Q: What does r2SCAN+rVV10 give for TiGeSe$_{3}$ (space group P$\bar{1}$)?
A: The V/N is 23.0 Å³ per atom.

Q: What does r2SCAN give for K$_{2}$ScH$_{4}$ (space group I4/mmm)?
A: The calculated density is 1.81 g/cm^3, the ΔE vs. competing phases is 149 meV per atom and the electronic density of states at the Fermi level N(E$_{F}$) is 0.40 per eV per atom.

Q: What does r2SCAN give for MnIr3Si2 (space group P21/m)?
A: The formation energy per atom is -0.62 eV atom⁻¹.

Task: estimate the r2SCAN result for CdB$_{2}$O$_{4}$ (space group Pc).
Answer: formation energy per atom -2.19 eV atom⁻¹

Task: estimate the r2SCAN+rVV10 result for CsTlAg$_{2}$Se$_{2}$ (space group P2$_{1}$/m).
Answer: calculated density 7.00 g/cm^3, ΔE vs. competing phases 24 meV per atom and crystal binding energy relative to isolated atoms 3.04 eV atom⁻¹

Q: What does r2SCAN+rVV10 give for brushite CaHPO$_{4}$·2H$_{2}$O?
A: The theoretical band-gap energy is 6.14 eV.

Q: What does r2SCAN+rVV10 give for CsTlSe (space group C2/m)?
A: The total magnetic moment per atom is 0.00 μB/atom.

Q: What does r2SCAN give for GdPd$_{6}$Ag (space group P4/mmm) (remark: the magnetic order is undecided)?
A: The site magnetic moment (max.) is 7.00 μ_B, the volume magnetization μ$_{0M}$ is 0.62 T, the Fermi-level spin polarization magnitude is 8 % and the energy gain of the FM state over the most stable alternative spin configuration is 2 meV per magnetic atom.

Q: What does PBE give for GdCo$_{5}$ (space group P6/mmm)?
A: The calculated density is 8.99 g/cm^3, the ΔE vs. competing phases is 17 meV per atom, the crystal binding energy relative to isolated atoms is 4.90 eV atom⁻¹ and the electronic density of states at the Fermi level N(E$_{F}$) is 1.55 per eV per atom.
In experiments on it, the density is 8.828 g/cm³ (CaCu5 type, X-ray density).

Task: estimate the r2SCAN result for Th2SnN2Br (space group P4/nmm).
Answer: total magnetic moment per atom 0.00 μB/atom

Task: estimate the PBEsol result for ScCrF$_{5}$ (space group C2/m).
Answer: total magnetic moment per atom 0.00 μB/atom

Q: What does HSEsol give for Na$_{2}$CdAl$_{2}$Te$_{5}$ (space group C2)?
A: The formation energy per atom is -0.69 eV atom⁻¹.

Q: What does r2SCAN+DMFT on the frontier bands at 600 K give for Li$_{2}$RhO$_{3}$ (space group C2/m) (bands: r2scan, kelvin: 600)?
A: The single-axis instantaneous local moment (frontier-band DMFT) is 1 μ_B.

Task: estimate the r2SCAN result for LuCoTe (space group F$\bar{4}$3m).
Answer: V/N 19.5 Å³ per atom

Task: estimate the r2SCAN+rVV10 result for rock-salt VC.
Answer: calculated density 5.90 g/cm^3, ΔE vs. competing phases 61 meV per atom, crystal binding energy relative to isolated atoms 6.89 eV atom⁻¹ and electronic density of states at the Fermi level N(E$_{F}$) 0.53 per eV per atom
Measurements on it find a density of 5.77 g/cm³ (face-centred cubic) and a cohesive energy of 6.9 eV per atom (cubic, atomization energy from thermochemical data at 298 K).

Task: estimate the r2SCAN result for CrFeNi2 (space group P4/mmm).
Answer: V/N 11.4 Å³ per atom

Q: What does r2SCAN give for Sc$_{6}$WO$_{12}$ (space group R$\bar{3}$)?
A: The calculated density is 4.98 g/cm^3, the ΔE vs. competing phases is -10 meV per atom and the crystal binding energy relative to isolated atoms is 7.05 eV atom⁻¹.

Q: What does PBE give for L-SbOF?
A: The formation energy per atom is -1.77 eV atom⁻¹.

Q: What does r2SCAN give for KMg$_{2}$PS (space group P3m1)?
A: The formation energy per atom is -1.16 eV atom⁻¹.

Task: estimate the r2SCAN result for RaNiO$_{3}$ (space group P6$_{3}$/mmc).
Answer: calculated density 7.90 g/cm^3 and crystal binding energy relative to isolated atoms 4.83 eV atom⁻¹

Q: What does r2SCAN+D3 give for BaZn$_{2}$Sb$_{2}$ (space group Pnma)?
A: The total magnetic moment per atom is 0.00 μB/atom.

Task: estimate the PBEsol result for KCaPd2H6 (space group Fm-3m).
Answer: calculated density 4.86 g/cm^3 and electronic density of states at the Fermi level N(E$_{F}$) 0.15 per eV per atom

Q: What does r2SCAN give for RaAgF6 (space group P-1)?
A: The total magnetic moment per atom is 0.00 μB/atom.

Task: estimate the r2SCAN result for Li3Al2H8(BH4) (space group C2).
Answer: V/N 11.2 Å³ per atom

Q: What does r2SCAN give for Ba2In (space group Pnma) (remark: the magnetic order is undecided)?
A: The site magnetic moment (max.) is 0.14 μ_B, the volume magnetization μ$_{0M}$ is 0.04 T, the Fermi-level spin polarization magnitude is 17 % and the energy gain of the FM state over the most stable alternative spin configuration is 4 meV per magnetic atom.

Task: estimate the PBE result for half-Heusler LaAuPb.
Answer: calculated density 10.11 g/cm^3, ΔE vs. competing phases -77 meV per atom, crystal binding energy relative to isolated atoms 4.16 eV atom⁻¹ and electronic density of states at the Fermi level N(E$_{F}$) 0.02 per eV per atom

Q: What does r2SCAN+U+V (U and V by linear response) give for VTcF6 (space group R-3) (element: V)?
A: The fundamental gap from Hubbard-corrected r2SCAN (r2SCAN+U+V) is 3.68 eV.

Q: What does r2SCAN+U give for Ag3Mo2F20 (space group P4/m)?
A: The total magnetic moment per atom is 0.00 μB/atom.

Task: estimate the r2SCAN result for Sc2TiZnN (space group P4/mmm).
Answer: rigidity modulus 101 GPa and elastic modulus 241 GPa

Task: estimate the PBE result for DyIr2B2 (space group Fddd) (remark: 4f moments left out).
Answer: total magnetic moment per atom 0.00 μB/atom

Task: estimate the r2SCAN+U result for PbFeF$_{6}$ (space group R$\bar{3}$).
Answer: calculated density 5.17 g/cm^3, ΔE vs. competing phases 95 meV per atom and electronic density of states at the Fermi level N(E$_{F}$) 0.08 per eV per atom

Task: estimate the r2SCAN+U result for α-Fe$_{2}$O$_{3}$.
Answer: V/N 10.1 Å³ per atom
Measurements on it find a volume of 10.06 Å³/atom (diffraction).